Simulation summary

crystal & symmetry & case & method & remark & calculated minimum direct energy gap [eV] & measured \\
\hline
Sr$_{2}$InO$_{3}$H & I4mm & - & HSE06 & - & 4.617 & - \\
ScAlN$_{2}$ & I4$_{1}$/amd & - & GLLB-SC & - & 2.686 & - \\
Al3NAs2 & I-4m2 & +4.5% biaxial strain in the (001) plane, other dimensions held & HSE06 & - & 1.143 & - \\
Ga$_{3}$PAsSb & P3m1 & - & HSE06 & doubtful & 0.346 & - \\
H$_{2}$As$_{2}$ZrO$_{6}$ & P$\bar{3}$m1 & with the lattice vectors of H$_{2}$P$_{2}$ZrO$_{6}$ & r2SCAN+D3(BJ) & - & 5.260 & - \\
sodium indate (NaInO$_{2}$) & I$\bar{4}$2d & - & HISS & doubtful: it relaxed to a cell whose proportions differ from the given one's by over 8% & 3.940 & NaInO2 (R-3m): band gap = 3.85 eV (powder, diffuse reflectance) \\
B2CS & I-42d & - & r2SCAN & - & 1.634 & - \\
MgCl2 & P63mc & - & r2SCAN+D4 & - & 6.463 & MgCl2 (R-3m): band gap = 9.2 eV \\
NaTlCdS$_{2}$ & C2/m & - & evGW0@PBEsol & - & 2.024 & - \\
La2O2Te & I4/mmm & - & r2SCAN & - & 2.595 & - \\
Si$_{2}$CN$_{4}$ & Aea2 & - & HISS & - & 6.631 & - \\
SnGeSi$_{6}$ & Amm2 & - & HSE06 & - & 0.998 & - \\
Mg$_{2}$Zn$_{2}$STe$_{3}$ & Pmm2 & - & PBEsol+U & - & 1.273 & - \\
Ge$_{2}$BiSbSe$_{5}$ & Cm & - & evGW@r2SCAN & - & 0.475 & - \\
Al$_{6}$As$_{5}$Sb & P$\bar{4}$m2 & - & r2SCANh & - & 1.885 & - \\
CsMg4P3 & P4/mmm & - & HSE06 & - & 2.182 & - \\
Ga5As3Sb2 & I-4m2 & on the lattice of In5As3Sb2 & revPBE0 & - & 0.483 & GaAs0.6Sb0.4 (alloy, F-43m): band gap = 0.95 eV (298 K, E0 transition; flash-evaporated films and bulk samples, optical measurement) \\
ZrGeO4 & Cmmm & at 6 GPa & r2SCAN0 & - & 4.386 & - \\
cadmium indium sulfide (CdIn$_{2}$S$_{4}$) & I$\bar{4}$2m & [001]–[100] shear strain: +4.5% & HSE06 & - & 2.308 & unstrained CdIn2S4 (Fd-3m): smallest direct gap = 2.5 eV (300 K, reflectivity) \\
LiSn2I5 & C2 & -1% uniaxial strain along [100] & HSE06 & - & 1.913 & - \\
Pb2In2O5 & P4/mmm & on the lattice of Ba2In2O5 & r2SCAN & - & 1.423 & - \\
Na4ZnAs2 & R-3m & -2.4% biaxial strain in the (0001) plane, other dimensions held & PBEsol & - & 0.715 & - \\
Sc2GaN3 & P-3m1 & - & HSE06 & - & 3.182 & - \\
SrPdO3 & C2/m & +1% biaxial strain in the (010) plane & PBEsol & - & 1.580 & - \\
BaBeSiO$_{4}$ & Cm & - & r2SCAN & - & 5.266 & - \\
Ag$_{2}$BaSrSb$_{2}$ & P$\bar{4}$m2 & - & SCAN+rVV10 & - & 0.605 & - \\
AgBiO$_{2}$ & P2$_{1}$/m & - & PBEsol+D3(BJ) & - & 1.936 & - \\
wolframite-type scandium tantalate & - & -1% uniaxial deformation along [010] & GW (G0W0 from HSE06) & - & 6.494 & - \\
Cd$_{3}$ZnO$_{4}$ & P$\bar{4}$3m & - & HSE06 & - & 1.221 & Cd3ZnO4 (alloy, Fm-3m): optical gap = 2.8 eV \\
SnHfSiGeO7 & P1 & -3.6% uniaxial strain along [001] & HSE06 & - & 4.187 & - \\
SrO2 & Cmcm & on the lattice of CaO2 & OFR2 & - & 2.864 & - \\
AuAsO$_{2}$ & P2$_{1}$/m & - & DD-RSH-CAM & - & 3.248 & - \\